Formula; Symmetry; System; Theory; Remark; Result; expt.
Ruddlesden-Popper-type Sr2ZrO4; -; pseudomorphic (001) layer, in-plane strain εxx = εyy = 0%, P42/ncm, indexed on the ideal RP cell with b ≥ a; GGA-PBEsol; not checked against measurements; "lattice constant a 4.139 Å; lattice constant b 4.139 Å; lattice constant c 12.416 Å; volume per formula unit 106.38 Å³; mean bond angle at the anions that join octahedra 169.5 degrees"; -
polar orthorhombic (Pca21) ZrO2 with Ge on 6.25% of the cation sites; -; (001) film at -2% biaxial strain, one quasi-random Zr30Ge2O64 cell; LDA; not checked against measurements; "lattice constant a 5.123 Å; lattice constant b 4.898 Å; lattice constant c 5.090 Å"; -
rutile-phase TiO2; -; epitaxial (001) film fully strained on a SnO2 substrate, I-4 phase, parent rutile axes a ≤ b; r2SCAN+rVV10; not checked against measurements; "lattice constant a 4.747 Å; lattice constant b 4.747 Å; lattice constant c 2.903 Å; volume per formula unit 32.71 Å³"; -
D011 Al3Ni; -; -; GGA-PBEsol; -; "lattice constant a 6.5696 Å; lattice constant b 7.3145 Å; lattice constant c 4.7794 Å"; a = 6.61 Å (ε, oP16, on the paper's own axes)
rutile TiO2 with 1 Ga for Ti and 1 interstitial Li in 8 formula units; -; lowest arrangement found, stress-free, space group P-1, the ideal rutile cell's axes a ≤ b; GGA-PBEsol; not checked against measurements; "lattice constant a 4.568 Å; lattice constant b 4.699 Å; lattice constant c 2.932 Å; volume per formula unit 31.47 Å³; largest deviation of a cell angle from 90° 0.3 degrees"; -
zinc-blende TeZn; -; -; GGA-PBEsol; -; lattice constant a 6.071 Å; a = 6.101 Å
wurtzite AlN with Mg on 12.5% of the cation sites and Ti on 12.5% of the cation sites; -; stress-free, one quasi-random Al36Mg6Ti6N48 cell; r2SCAN+rVV10; not checked against measurements; "lattice constant a 3.169 Å; lattice constant c 4.984 Å"; -
Zn and Hf co-doped wurtzite AlN (16.7% and 16.7% of cation sites, respectively); -; stress-free, Al32Zn8Hf8N48 SQS supercell, one configuration; r2SCAN+rVV10; not checked against measurements; "lattice constant a 3.214 Å; lattice constant c 5.054 Å"; -
L12 NbRh3; -; -; GGA-PBEsol; -; lattice constant a 3.8455 Å; a = 3.857 Å (diffraction)
CRu3Zr; Pm-3m; -; r²SCAN; -; lattice constant a 4.072 Å; -
wurtzite ZnS with Mg on 8.33% of the cation sites; -; stress-free, one quasi-random Zn44Mg4S48 cell; HSE; not checked against measurements; "lattice constant a 3.850 Å; lattice constant c 6.296 Å"; -
CaZrO3 perovskite; -; (001) film, -3% epitaxial strain, P21/m structure, pseudocubic cell with a ≤ b; LDA; not checked against measurements; "lattice constant a 3.836 Å; lattice constant b 3.836 Å; lattice constant c 4.048 Å; volume per formula unit 59.52 Å³; mean bond angle at the anions that join octahedra 142.6 degrees; largest deviation of a cell angle from 90° 2.1 degrees"; -
zinc blende GaN co-doped with 16.7% Zn and 16.7% Zr on the cation sites; -; stress-free, Ga32Zn8Zr8N48 SQS supercell, one configuration; GGA-PBEsol; not checked against measurements; lattice constant a 4.588 Å; -
boron-doped wurtzite GaN (4.17% of cation sites); -; (0001) film, in-plane biaxial strain +2%, a single quasi-random Ga46B2N48 configuration; r²SCAN; not checked against measurements; "lattice constant a 3.221 Å; lattice constant c 5.096 Å"; -
Zn and Si co-doped wurtzite AlN (16.7% and 16.7% of cation sites, respectively); -; stress-free, Al32Zn8Si8N48 SQS supercell, one configuration; r²SCAN; not checked against measurements; "lattice constant a 3.103 Å; lattice constant c 5.005 Å"; -
layered hexagonal ZnO (layers constrained to be planar) with 25% of the cations replaced by Mg atoms that fill adjacent basal planes one after another; -; σ = 0, Zn36Mg12O48 supercell; LDA; not checked against measurements; "lattice constant a 3.402 Å; lattice constant c 4.310 Å"; -
zb-Ga0.75Sc0.25N:Al with Al on 33.3% of cation sites; -; stress-free, Ga20Al16Sc12N48 SQS supercell, one configuration; GGA-PBEsol; -; lattice constant a 4.544 Å; -
Y-substituted rutile TiO2 (8-f.u. supercell, 2 Y_Ti, 1 oxygen vacancy); -; lowest-energy configuration found, zero stress, space group Imm2, ideal rutile axes a ≤ b; r2SCAN+rVV10; not checked against measurements; "lattice constant a 4.746 Å; lattice constant b 4.746 Å; lattice constant c 3.143 Å; volume per formula unit 35.20 Å³; largest deviation of a cell angle from 90° 6.1 degrees"; -
wurtzite GaN with Gd on 8.33% of the cation sites; -; (0001) film at 0% biaxial strain, one quasi-random Ga44Gd4N48 cell; GGA-PBEsol; not checked against measurements; "lattice constant a 3.239 Å; lattice constant c 5.228 Å"; -
Ir; Fm-3m; -; r²SCAN; -; lattice constant a 3.843 Å; -
lanthanum-doped wurtzite AlN (16.7% of cation sites); -; (0001) film, in-plane biaxial strain -2%, a single quasi-random Al40La8N48 configuration; LDA; not checked against measurements; "lattice constant a 3.160 Å; lattice constant c 5.222 Å"; -
wurtzite GaN with Sc on 25% of the cation sites; -; (0001) film at +3% biaxial strain, one quasi-random Ga36Sc12N48 cell; GGA-PBEsol; not checked against measurements; "lattice constant a 3.366 Å; lattice constant c 5.049 Å"; -
wurtzite Al0.67Sc0.33N in which Zn replaces 4.17% of the cations and O replaces 4.17% of the anions; -; stress-free, Al30Sc16Zn2N46O2 SQS supercell, one configuration; r²SCAN; not checked against measurements; "lattice constant a 3.277 Å; lattice constant c 4.983 Å"; -
lutetium-doped wurtzite GaN (8.33% of cation sites); -; (0001) film, in-plane biaxial strain +1%, a single quasi-random Ga44Lu4N48 configuration; r²SCAN; not checked against measurements; "lattice constant a 3.261 Å; lattice constant c 5.183 Å"; -